According to r²SCAN+rVV10, CaNbN2 (R-3m, rhombohedral) has a theoretical density of 5.56 g/cc, an E_coh per atom of 6.09 eV per atom and a D(EF) of 0.40 per eV per atom.
According to r²SCAN, LuAgSe2 (P3m1, trigonal) has a heat of formation of -1.34 eV per atom.
At the r²SCAN level, half-Heusler LiMgBi shows a shear modulus G of 25.4 GPa and a Young's modulus of 61 GPa.
At the r²SCAN+rVV10 level, CoSeBr2 (Fdd2, orthorhombic) (remark: the magnetic order is undecided) shows a magnetization M of 0.25 Bohr magnetons per atom.
According to r²SCAN+U, Ba2NiTaO6 (Fm-3m, cubic) has a theoretical density of 7.73 g/cc, an E_hull (compound itself excluded from the hull) of 68 meV per atom and a D(EF) of 0.17 per eV per atom.
According to HSE, Pb2HgCl6 (P-1, triclinic) has a calculated bandgap of 3.77 eV.
At the GGA-PBE level, TiNb4Al2Si (I4/mcm) shows a theoretical density of 6.22 g/cc, an E_hull (compound itself excluded from the hull) of 37 meV per atom, an E_coh per atom of 6.00 eV per atom and a D(EF) of 0.84 per eV per atom.
According to r²SCAN, CaNi3O6 (C2/m) has a cell volume per atom of 11.4 A^3/atom.
At the r²SCAN+rVV10 level, Cs4Cr6S7 (P-6m2, hexagonal) shows a theoretical density of 4.07 g/cc, an E_hull (compound itself excluded from the hull) of 100 meV per atom and an E_coh per atom of 3.73 eV per atom.
According to r²SCAN, GdFeSi2 (Cmcm, orthorhombic) has a heat of formation of -0.58 eV per atom.
At the GGA-PBE level, A15 Nb3Sn shows a shear modulus G of 30 GPa and a Young's modulus of 85 GPa. In experiments on it, the Young's modulus is 130 GPa (A15, polycrystal, 300 K, reacted layer, about 1-2 at.% Cu, slightly Sn-poor, vibrating reed).
At the r²SCAN level, CuGeO3 (P21/c, monoclinic) (remark: the magnetic order is undecided) shows a highest magnetic moment on any atom of 0.67 Bohr magnetons, a net magnetization of 0.00 T and an E(lowest non-FM order) − E(FM) of -1 meV per magnetic atom.
At the GGA-PBE level, MoSi2-type Ti2Pd (I4/mmm) shows a cell volume per atom of 16.2 A^3/atom. When it is measured, the volume is 16.00 Å³/atom (diffraction).
At the HSE level, NaLiSe (Pnma) shows a calculated Eg^dir of 3.49 eV.
According to r²SCAN, ThMnCo2Ni2 (Cmmm, orthorhombic) has a calculated bandgap of 0.00 eV.
At the a fit to the RPA's screening (on r²SCAN's bands) level, NaLiTe (P-62m, hexagonal) shows a range-separation parameter μ of 1.10 Å⁻¹.
At the r²SCAN+U fit to orders level, K2MnCl6 (Fm-3m, cubic) shows a spin-wave bandwidth (total-energy mapping method) of 3 meV, a θCW (fit to energies of magnetic configurations) of -22 K, a spin-wave velocity (total-energy mapping) of 1.9 km s⁻¹ and a mean-field Néel temperature T_N from energy mapping of 7 K. In experiments on it, the Curie-Weiss temperature is -35 K (K2PtCl6 type, powder, magnetic susceptibility).
According to r²SCAN, PaCo3B2 (P6/mmm, hexagonal) has a theoretical density of 11.02 g/cc, an E_hull (compound itself excluded from the hull) of -35 meV per atom, an E_coh per atom of 5.92 eV per atom and a D(EF) of 0.40 per eV per atom.
According to r²SCAN+rVV10, K2Ni(CO3)2 (R-3m, rhombohedral) has a theoretical density of 3.36 g/cc, an E_hull (compound itself excluded from the hull) of 26 meV per atom and an E_coh per atom of 5.27 eV per atom.
At the r²SCAN level, GdAgIn (P-62m, hexagonal) shows a cell volume per atom of 23.6 A^3/atom.
At the r²SCAN level, KLi4Br5 (P21, monoclinic) shows a theoretical density of 2.73 g/cc, an E_hull (compound itself excluded from the hull) of 26 meV per atom and an E_coh per atom of 3.15 eV per atom.
According to r²SCAN+U, HgMn3O6 (P2/m, monoclinic) has a cell volume per atom of 12.7 A^3/atom.
According to r²SCAN, CrMnPdPt (P4mm, tetragonal) has a magnetization M of 0.00 Bohr magnetons per atom.
According to r²SCAN, Na2FeON (I212121, orthorhombic) has a calculated bandgap of 1.54 eV.